[r2SCAN] K5AgO2Cl2 (space group Cmmm): lattice constant a = 9.062 angstrom, b-axis lattice constant = 10.62 angstrom, c = 5.254 angstrom
[r2SCAN] YPS (space group Pnma), Te substituting for S (site 2 of 2), 1 in 16: lattice constant a = 5.404 angstrom, b-axis lattice constant = 5.362 angstrom, c = 16.84 angstrom, average bond length at the dopant site (5 nearest neighbors) = 2.956 angstrom, atomic volume change ΔΩ/Ω_0 = 1.593 %
[r2SCAN] monoclinic BaY2S3 (space group No. 12): lattice constant a = 6.989 angstrom, b-axis lattice constant = 4.030 angstrom, c = 10.30 angstrom, ρ_calc = 4.709 g/cm3, average nearest-neighbor distance ⟨d_NN⟩ = 2.840 angstrom, mean interatomic distance between sulfur and its 6 nearest neighbouring atoms = 2.900 angstrom
[r2SCAN] rhombohedral SrCa2Pt9 (space group No. 166), Na replacing Sr (NaSr), on 1 of 4 sublattice sites: lattice constant a = 5.400 angstrom, c = 26.39 angstrom, average bond length at the dopant site (20 nearest neighbors) = 3.387 angstrom, atomic volume change ΔΩ/Ω_0 = -0.584 %
[r2SCAN] trigonal TiNbAlC (space group No. 164): lattice constant a = 3.080 angstrom, c = 13.86 angstrom
[r2SCAN] Ba5V5O14 (space group P-3m1), F substituting for O (2-fold site), 1 in 14: lattice constant a = 5.787 angstrom, c = 12.09 angstrom, mean shortest interatomic distance from the doping site = 1.911 angstrom, atomic volume change ΔΩ/Ω_0 = 0.952 %
[PBEsol] monoclinic La3NPSb (space group No. 11): lattice constant a = 8.867 angstrom, b-axis lattice constant = 4.294 angstrom, c = 9.473 angstrom
[PBEsol] double perovskite Sr2CoReO6: lattice constant a = 5.500 angstrom, c = 7.939 angstrom [measured: a = 5.563, c = 7.952 Å (diffraction)]
[r2SCAN] monoclinic Ga8PAs6Sb (space group No. 8), Ge replacing As (GeAs) (site 4 of 6), 16.7% Ge doping: lattice constant a = 26.61 angstrom, b-axis lattice constant = 3.975 angstrom, c = 7.041 angstrom, average bond length at the dopant site (4 nearest neighbors) = 2.458 angstrom, atomic volume change ΔΩ/Ω_0 = 0.120 %
[r2SCAN] SrLaAu3 (space group Cmcm): lattice constant a = 4.039 angstrom, b-axis lattice constant = 28.89 angstrom, c = 4.603 angstrom, ρ_calc = 10.11 g/cm3, average nearest-neighbor distance ⟨d_NN⟩ = 2.970 angstrom, min. internuclear distance = 2.735 angstrom
[r2SCAN] tetragonal Nb5MoSn2 (space group No. 115), vanadium replacing Nb (site 1 of 2), 20% V doping: lattice constant a = 5.212 angstrom, c = 5.210 angstrom, average bond length at the dopant site (14 nearest neighbors) = 3.028 angstrom, atomic volume change ΔΩ/Ω_0 = -3.008 %
[r2SCAN] orthorhombic SrSeO3 (space group No. 62): lattice constant a = 12.52 angstrom, b-axis lattice constant = 5.476 angstrom, c = 4.469 angstrom